First-principles data

| formula | space group | theory | result | measured |
|---|---|---|---|---|
| zinc-blende ZnSe | F-43m | PBEsol | volume 22.4 Å³/atom | volume 22.76 Å³/atom (diffraction) |
| Rb2PtSi2 | P-3m1 | PBEsol | energy of formation 0.03 eV/atom | - |
| YTiGe | P4/nmm | PBEsol | resistivity from phonons at 300 K (in the basal plane) 46.52 μΩ cm; resistivity from phonons at 300 K (along c) 136.0 μΩ cm; electron-phonon coupling constant λ 0.328; electrons' mean free path at 300 K 3.435 nm | - |
| B3 beryllium telluride | - | GW (G0W0@PBEsol) | calculated band gap 2.69 eV | band gap 2.8 eV |